Rh5PtB2 [Pmn21] by r²SCAN -> D$_{calc}$ 12.51 g/cm³, energy relative to competing phases 33 meV/atom, energy of cohesion 5.87 eV per atom, electronic DOS g(E$_{F}$) 1.01 per eV per atom
NaGa2H7 [R-3] by r²SCAN -> B$_{0}$ 7 GPa
NaCrTe [P4/nmm] by r²SCAN+rVV10 -> net spin moment 0.00 μB per atom
TiSnF8 [P2] by r²SCAN+rVV10 -> formation energy per atom -3.10 eV per atom
Al1 B1 Ba1 O4 [Pna2$_{1}$] by r²SCAN -> ion-clamped dielectric constant (r²SCAN) 3.06
Al2 Bi3 Br7 I2 Te3 [Cm] by rev-vdW-DF2 -> area-normalized exfoliation energy 24.7 meV/Å²
B2 CeTe by PBE -> largest local moment 1.39 μ_B, J$_{s}$ 0.36 T, abs(P(E$_{F}$)) 91 %, energy advantage of parallel spin alignment over the best alternative arrangement 0.0 meV per magnetic atom [lab value: CeTe (Fm-3m): ordered moment 0.3 μB (for Ce)]
Rb2CaH4 [I4/mmm] by r²SCAN+rVV10 -> volume 20.8 Å3/atom [lab value: volume 21.57 Å³/atom (diffraction)]
Ge3 Sb3 Ti1 V2 [P4/nmm] by r²SCAN -> D$_{calc}$ 7.59 g/cm³, energy relative to competing phases 61 meV/atom, energy of cohesion 3.95 eV per atom, electronic DOS g(E$_{F}$) 0.34 per eV per atom
ThSbSe2 [P-3m1] by r²SCAN+rVV10 -> weight loss as selenium in the first decomposition step 15.4 %
Cu1 S1 [P6$_{3}$/mmc] by PBE -> volume 14.9 Å3/atom [lab value: Cu1 S1 (Cmcm): volume 16.71 Å³/atom (8 K, diffraction)]
trirutile Cr$_{2}$MoO$_{6}$ by PBE -> formation energy per atom -1.95 eV per atom
F6 Mn1 Pd2 [P$\bar{3}$1m], transition: Curie by r²SCAN+U fit to orders, Monte Carlo -> Curie temperature T$_{C}$ by total-energy mapping 381 K
Ag4 Au1 Sb1 Te4 [Cmc2$_{1}$] by r²SCAN+rVV10 -> B$_{0}$ 40 GPa
RbErZnTe3 [Cmcm] by r²SCAN -> D$_{calc}$ 5.61 g/cm³, energy relative to competing phases -5 meV/atom
Ag1 Bi1 O3 [R$\bar{3}$] by r²SCAN -> B$_{0}$ 91 GPa